DFT results

optB86b-vdW run on monoclinic InAsTe3 (P21/m) finished: area-normalized exfoliation energy = 24.0 meV Å⁻², single-layer E_vac − E_VBM (E_vac − E_F for a metal) = 5.13 eV, isolated-layer net areal moment density m/A = 0 μB per nm², calculated E_g(monolayer) − E_g(bulk) = 0.00 eV, vacuum level offset ΔE_vac between the two sides of an isolated layer = 0.00 eV
r2SCAN run on orthorhombic iron nickel boride (FeNi2B) (Pnma) finished: maximum local magnetic moment = 2.76 μB, net magnetization = 1.01 T, abs(P(E_F)) = 39 %, FM stabilisation energy against the most favourable competing order = 34 meV per magnetic atom
r2SCAN run on cubic Ti-Pt compound Ti3Pt (Pm-3n) finished: mean atomic volume = 16 Å^3/atom; vs lab value: volume 15.91 Å³/atom (diffraction)
r2SCAN run on orthorhombic calcium nickel germanide (CaNiGe2) (Cmcm) finished: shear modulus = 42 GPa, Young's modulus E = 109 GPa